{"formula": "Bi1 O6 Pb2 Ta1", "sg": "Amm2, no. 38", "xc": "SevenNet-l3i5 (machine-learned potential)", "lowest Γ-point phonon frequency excluding acoustic modes (imaginary reported as negative) [cm⁻¹]": 31.87}
{"formula": "ordered Mg0.75Hg0.25F2", "sg": "Pmmm, no. 47", "xc": "LDA", "remark": "doubtful", "harmonic average of the effective mass of holes over crystal directions [m0]": 1.581}
{"formula": "Al1 Mg1 Mo4", "sg": "C2/m, no. 12", "case": "ε_biax = -1.2% in the (001) plane", "xc": "PET-OMat-S (machine-learned potential)", "E_strain [meV atom⁻¹]": 3.138, "mean in-plane stress σ_∥ (positive = tensile) [GPa]": -2.582}
{"formula": "ordered ZnS0.5Se0.5", "sg": "P-4m2, no. 115", "xc": "Stillinger-Weber (force field)", "relative energy E_rel (reference: P63mc structure) [meV atom⁻¹]": -1.91}
{"formula": "Cr3Si-type Ta3Si", "xc": "MACE-MPA-0 (machine-learned potential)", "heat of formation [eV atom⁻¹]": -0.35, "expt.": "Ta3Si (P42/n): formation enthalpy = -36.9 kcal/mol (298 K)"}
{"formula": "Mo1 Na1 O2", "sg": "R-3m, no. 166", "case": "(0001) biaxial strain, ε_∥ = +2.4%, ε_⊥ = 0", "xc": "r²SCAN", "density of states within about 0.2 eV of the Fermi energy [states/eV per atom]": 0.294, "average v_F [10⁵ m/s]": 6.124}
{"formula": "orthorhombic manganese monophosphide", "sg": "Pnma, no. 62", "case": "uniaxial [010] strain of +1.5%", "xc": "PET-OMat-S (machine-learned potential)", "V/N [Å3/atom]": 12.2, "expt.": "unstrained MnP (Pnma): volume = 12.34 Å³/atom (diffraction)"}
{"formula": "As3 B4 Sb1", "sg": "Cm, no. 8", "case": "ε_biax = -3% in the (001) plane", "xc": "PET-MAD-S 1.6 (machine-learned potential)", "V/N [Å3/atom]": 14.1}
{"formula": "rock-salt rubidium iodide", "xc": "r²SCAN", "harmonic average of the effective mass of holes over crystal directions [m0]": 1.215, "melting point [K]": 782.0, "expt.": "melting point = 911 K"}
{"formula": "La1 Li1 O7 P2", "sg": "I-4m2, no. 119", "xc": "MACE-MPA-0 (machine-learned potential)", "bulk modulus B_0 [GPa]": 129}
{"formula": "Ba1 Hf2 O6 Pb1", "sg": "P4/mmm, no. 123", "case": "+5.4% shear deformation between [100] and [001]", "xc": "MACE-MPA-0 (machine-learned potential)", "E_strain [meV atom⁻¹]": 10.62, "shear component of the stress tensor [GPa]": 4.304}
{"formula": "ordered Mg0.25Zn0.75O", "sg": "Amm2, no. 38", "case": "uniaxial [010] strain of -3.6%", "xc": "HSE06@PBE", "calculated bandgap [eV]": 2.95, "expt.": "Mg0.25Zn0.75O (alloy, wurtzite, P63mc): band gap = 3.8 eV (film, 300 K, optical absorption)"}
{"formula": "In2GaAlO6", "sg": "R3", "xc": "PBEsol", "static dielectric constant": 13.2}
{"formula": "Al1 Co2 Li1 O4", "sg": "C2/m, no. 12", "xc": "PBEsol", "heat of formation [eV atom⁻¹]": -1.64}
{"formula": "wolfram", "sg": "Im-3m, no. 229", "case": "ε_biax = +1.5% in the (110) plane", "xc": "GFN1-xTB (tight binding)", "E_strain [meV atom⁻¹]": 12.63, "mean in-plane stress σ_∥ (positive = tensile) [GPa]": 7.185}
{"formula": "Au2CuSn3", "sg": "R-3c", "case": "at 4.5 GPa", "xc": "RPBE", "remark": "doubtful: the average over energy may be far from the value at the Fermi level itself, and can even change the other way", "density of states within about 0.4 eV of the Fermi energy [states/eV per atom]": 0.330}
{"formula": "Hf1 N2 Nb1", "sg": "P-6m2, no. 187", "case": "pressurized to 15 GPa", "xc": "PBEsol", "V/N [Å3/atom]": 10.4}
{"formula": "N3 Nb1 Ta1 Zr1", "sg": "C2/c, no. 15", "case": "uniaxial [001] strain of +1%", "xc": "PBE", "V/N [Å3/atom]": 11.3}
{"formula": "O1 Sb4 Se4 Te1", "sg": "Cm, no. 8", "case": "ε_biax = -1.5% in the (100) plane", "xc": "PBE+D3(BJ)", "cell length a [Å]": 19.98, "unit-cell parameter b [Å]": 3.908, "unit-cell parameter c [Å]": 6.705, "mass density [g/cm^3]": 6.057, "mean nearest-neighbour distance [Å]": 2.633, "smallest first-neighbour distance of tellurium [Å]": 2.930}
{"formula": "Mo1 S4 Zr1", "case": "2D sheet, +3.6% in-plane biaxial strain", "xc": "PBE", "mean nearest-neighbour distance [Å]": 2.487, "distance between the outermost atomic planes [Å]": 3.100, "smallest first-neighbour distance of sulfur [Å]": 2.465, "first-shell S bond distance (max.) [Å]": 2.675}
{"formula": "bismuth(III) telluride", "case": "2D sheet, +0.75% in-plane biaxial strain", "xc": "PBE", "E_strain [meV atom⁻¹]": 0.538, "average in-plane stress σ_2D (+ tensile, − compressive) [N/m]": 0.472}
{"formula": "In1 Na1 O1", "sg": "P-42m, no. 111", "xc": "r²SCAN", "heat of formation [eV atom⁻¹]": -0.80}
{"formula": "S8 Sn1 Zr3", "case": "2D sheet", "xc": "HSEsol", "conduction band minimum below the vacuum level [eV]": 6.34}
{"formula": "W2MoS3Se3", "case": "sheet, +3% biaxial strain in its plane", "xc": "PBEsol", "harmonic average of the effective mass of holes over crystal directions [m0]": 1.424}